Computed values

Task: estimate the SevenNet-0 (machine-learned potential) result for Ru<sub>2</sub>V<sub>3</sub> (space group P4/mmm) (+1% (110) biaxial strain).
Answer: mean atomic volume 14 Å³ per atom

Measurements on unstrained SiSe2 (phase not stated) find a band gap of 2.4 eV.
Q: What does HSE06+D3 give for SiSe2 (space group P-3m1) (+1.5% biaxial strain in the (0001) plane)?
A: The computed band-gap energy is 1.2 eV.

As measured, S (Fddd) has a volume of 25.76 Å³/atom (298 K, diffraction).
Task: estimate the r2SCAN result for S (space group P3<sub>2</sub>21).
Answer: mean atomic volume 28 Å³ per atom

Q: What does r2SCAN give for Rh<sub>6</sub>ZrHf<sub>3</sub>Y<sub>2</sub> (space group I4mm)?
A: The mean atomic volume is 18 Å³ per atom.

As measured, PbS (rocksalt, Fm-3m) has a smallest direct gap of 0.41 eV (300 K, direct).
Q: What does rev-vdW-DF2 give for PbS (space group P63mc)?
A: The computed direct gap E<sub>g</sub>,dir is 0.223 eV.

Q: What does HISS give for InMnNb (space group P6<sub>3</sub>/mmc)?
A: The computed band-gap energy is 0.0 eV.

Task: estimate the r²SCAN+SOC result for Cu2ZnGaTe4 (space group C2).
Answer: DOS near E<sub>F</sub> (about ±0.4 eV) 0.420 states/eV per atom

Task: estimate the PET-OMAD-S (machine-learned potential) result for La<sub>2</sub>AsBi (space group Fd-3m).
Answer: mean atomic volume 32 Å³ per atom

Task: estimate the PBEsol result for B2S3 (space group P3121).
Answer: wavenumber of the lowest-lying optical phonon at the Brillouin zone centre (negative if imaginary) 60.24 1/cm, ⟨ε<sub>∞</sub>⟩ 6.662, static refractive index n(0) averaged over directions 2.581 and linear birefringence (e-ray index minus o-ray index) -0.100

Q: What does PBEsol give for CdOsF6 (space group R-3)?
A: The magnetic moment is 0.2 μ_B/atom.

Task: estimate the PET-OMat-S (machine-learned potential) result for Ru<sub>8</sub>Si (space group I4/mmm) (ε_[110] = +2.4%, uniaxial).
Answer: E(ε) − E(0) 6.252 meV per atom and axial stress under uniaxial loading (tensile positive) 6.168 GPa

Q: What does PBEsol give for La3Pd2 (space group I4/mmm)?
A: The wavenumber of the lowest-lying optical phonon at the Brillouin zone centre (negative if imaginary) is 25.60 1/cm.

Task: estimate the vdW-DF3-opt2 result for AgRh<sub>7</sub> (space group Fm-3m) ((001) in-plane biaxial strain of +2.4%, no out-of-plane cell relaxation).
Answer: DOS near E<sub>F</sub> (about ±0.2 eV) 1.726 states/eV per atom, E(ε) − E(0) 25.83 meV per atom and avg. in-plane stress (+ = tension) 11.37 GPa

Q: What does PBEsol give for GaCr (space group Pm-3m)?
A: The a is 3.017 Å, the ρ<sub>calc</sub> is 7.364 g/cm3, the mean nearest-neighbour distance is 2.612 Å, the shortest bond length from Cr to its first coordination sphere is 2.612 Å and the d<sub>max</sub> from Cr to its first coordination shell is 2.612 Å.

Task: estimate the optB88-vdW result for ZnCu<sub>2</sub>Pt<sub>6</sub> (space group Fmmm).
Answer: mean atomic volume 15 Å³ per atom

Task: estimate the r²SCAN+rVV10 result for Al<sub>5</sub>IrCoTa (space group P2) (ordered P2 structure).
Answer: computed band-gap energy 0.0 eV